Computed values

We ran RPBE on Fe2PtPd9 (space group P4/mmm) (on the lattice of Fe2PtNi9) and found that its computed band gap is 0.00 eV.

We ran DFT (PBE) on K2OsCl4Br2 (space group Imm2) (at p = 1 GPa) and found that its density of states within about 0.2 eV of the Fermi level is 0.564 states/eV per atom, its spin polarisation near the Fermi level is -99.58 % and its largest spin moment on one atom is 1.403 μB.

We ran rVV10 on orthorhombic PtSi (space group Pnma) and found that its volume is 15.9 Å³ per atom. Measurements on PtSi (Pnma) find a volume of 14.95 Å³/atom (diffraction).

When Pb2TeS (space group R-3m) (+3% biaxial strain in the (0001) plane) is calculated with DFT (PBE), the strain normal to the (0001) plane is -3.080 %.

We ran MACE-MPA-0 (machine-learned potential) on LuGaO3 (space group I4/mcm) and found that its volume is 10.9 Å³ per atom.

We ran DFT (PBEsol) on MgNb2O6 (space group Pbcn) ([100], [010] shear strain component = +1.5%) and found that its hole mass (harmonic mean over directions) is 2.086 m_e, its energy relative to the unstrained cell is 0.548 meV/atom and its shear stress is 1.036 GPa.

When SiGe (space group P63mc) (-1.5% biaxial strain in the (0001) plane) is calculated with DFT-LDA, the lowest optical phonon at the zone centre (negative if imaginary) is 54.37 cm⁻¹.

When RbF (space group P63/mmc) is calculated with MACE-MPA-0 (machine-learned potential), the bulk modulus is 24 GPa. In the lab, RbF (NaCl structure, Fm-3m) shows a bulk modulus of 26.2 GPa (298 K, adiabatic).